tetragonal YZnRhGe2 (I-4m2, tetragonal) | r²SCAN | density of states within about 0.2 eV of the Fermi level: 0.357 states/eV per atom
rhombohedral SrRuO3 (R-3m, rhombohedral) | SevenNet-0 (machine-learned potential) | volume: 13.2 Å³/atom [experimental value: SrRuO3 (Pnma): volume = 12.08 Å³/atom (diffraction)]
rhombohedral HfSn3S7Se (R3m, rhombohedral), antimony-for-tin substitution, 1 out of 12 | HSE | calculated widest gap near the Fermi level: 0.842 eV | calculated gap between filled and empty levels: 0.000 eV
monoclinic Mg4NiB15 (Cm, monoclinic), close dopant pair | r²SCAN (remark: doubtful: the reference from which the result counts may be unsound) | interaction energy of the pair (negative for attraction): -0.972 eV
ZrSnO4 (C2/c), (001) surface, 5.7 Å film | r²SCAN | calculated smallest direct gap: 2.591 eV
blossite (Cu2V2O7), (010) surface plane, thickness t = 10.2 Å | MACE-MPA-0 (machine-learned potential) (remark: not the ground state) | surface energy: 0.22 J/m2
rhombohedral Au2AgSn4 (R-3m, rhombohedral), gallium-for-tin substitution (4-fold site), 6.25% Ga-doped | GGA-PBEsol | density of states within about 0.4 eV of the Fermi level: 0.380 states/eV per atom
monoclinic Mg2Zn4S3Se3 (Cm, monoclinic) | DD-r2SCANH | calculated widest gap near the Fermi level: 3.477 eV | calculated gap between filled and empty levels: 3.477 eV
monoclinic C3N2H4I (C2/m, monoclinic), freestanding sheet, 2-layer slab | MS1 | electron effective mass: 5.62 m_e
monoclinic MgWO4, arsenic-for-oxygen substitution (next to 1 W), 1 out of 16 | DD-PBE0 | calculated widest gap near the Fermi level: 2.569 eV | calculated gap between filled and empty levels: 2.569 eV | net spin moment of the cell: 1 μB | largest spin moment on one atom: 0.675 μB [experimental value: undoped MgWO4 (P2/c): band gap = 4.95 eV (77 K, excitation threshold of thermally stimulated luminescence)]
Y4IrAg3 (P4/mmm), (110) surface, 7.4 Å film | GGA-PBEsol | surface energy: 1.13 J/m2
triclinic ordered Sc0.5In0.5N (P1, triclinic) | r²SCAN | calculated widest gap near the Fermi level: 2.113 eV | calculated gap between filled and empty levels: 2.113 eV
A15 Mo3Pt, iron-for-platinum substitution, 1 out of 8 | HSE | density of states within about 0.4 eV of the Fermi level: 0.738 states/eV per atom | spin polarisation near the Fermi level: -1.82 % | net spin moment of the cell: 4.205 μB | largest spin moment on one atom: 3.312 μB
orthorhombic GeO2(100) surface (Pnma, orthorhombic), thickness t = 4.8 Å | DFT-LDA | electron affinity: 4.95 eV
tetragonal MnGaGe(001) surface (I4/mmm, tetragonal), thickness t = 11.5 Å | r²SCAN | surface energy: 0.97 J/m2
tetragonal BaAl2Te4(100) surface (P4/nbm, tetragonal), thickness t = 16.9 Å | r²SCAN | calculated smallest direct gap: 2.201 eV
hexagonal Fr3OI(10-10) surface (P63/mmc, hexagonal), thickness t = 7.0 Å | TM (remark: doubtful: it includes the strain energy of another functional's geometry) | surface energy: 0.12 J/m2
PdAg4Sn (C2/m), (100) surface, 8.6 Å film | TM (remark: doubtful) | work function: 4.30 eV
orthorhombic RuAl6 (Cmcm, orthorhombic), cobalt-for-ruthenium substitution, 1 out of 4 | HSE | substitution energy: 1.99 eV
Y6GaTe5 (C2/m), neutral Te vacancy (site 2 of 3), 36-atom cell, from the pure elements | r²SCAN | formation energy: 4.11 eV
trigonal PdPt2NiGe2 (P3m1, trigonal) | MACE-MPA-0 (machine-learned potential) | lowest optical phonon at the zone centre (negative if imaginary): 78.65 cm⁻¹
trigonal Ti6O (P-31c, trigonal), carbon-for-oxygen substitution, 1 out of 6 | MACE-MPA-0 (machine-learned potential) | substitution energy: 4.30 eV
monoclinic ordered Sn0.4Ge0.6 (C2/m, monoclinic) | optPBE-vdW | density of states within about 0.4 eV of the Fermi level: 0.114 states/eV per atom
tetragonal Ag3Cu2 (P4/nmm, tetragonal) | EAM (force field) | shear modulus (Hill average): 29.35 GPa | Young's modulus (Hill average): 81.04 GPa | elastic constant C11: 147.5 GPa | elastic constant C12: 79.68 GPa | elastic constant C13: 109.3 GPa | elastic constant C33: 128.9 GPa
trigonal Mo3SnS6Se2 (P3m1, trigonal) | HSE (remark: doubtful: the average over energy may be far from the value at the Fermi level itself, and can even change the other way) | density of states within about 0.4 eV of the Fermi level: 0.033 states/eV per atom
trigonal In8TeS2Se5 (P3m1, trigonal), phosphorus-for-sulfur substitution (site 1 of 2), 1 out of 6 | r2SCAN+rVV10 (remark: doubtful: it includes the strain energy of another functional's geometry) | substitution energy: 1.93 eV
Li3LaAt6 (C2), neutral La-on-Li antisite (site 2 of 3), 30-atom cell | optPBE-vdW | net spin moment of the cell: 2.002 μB | largest spin moment on one atom: 0.440 μB
trigonal ZrSn4S2Se8 (P3m1, trigonal), neutral tin vacancy (site 3 of 4), 45-atom supercell, referenced to the pure elements | MACE-MPA-0+D3(BJ) (machine-learned potential) | formation energy: 4.10 eV
L12 TiAl3, silicon-for-aluminum substitution, 1 out of 48 | PET-OMAD-S (machine-learned potential) | substitution energy: 0.14 eV
trigonal TaMo3S7Se (P3m1, trigonal), neutral selenium-on-sulfur antisite defect (site 3 of 7), 48-atom supercell | HSE12s | density of states within about 0.4 eV of the Fermi level: 0.158 states/eV per atom
tetragonal Sr5Au2O8 (I4/mmm, tetragonal) | GGA-PBEsol (remark: doubtful: two programs disagree under PBEsol) | formation energy: -2.09 eV/atom
BaSr2Ti3O9 (P-3m1), Zr substituting for Ti (site 1 of 2), 1 in 6 | HSE | calculated widest gap near the Fermi level: 3.398 eV | calculated gap between filled and empty levels: 3.398 eV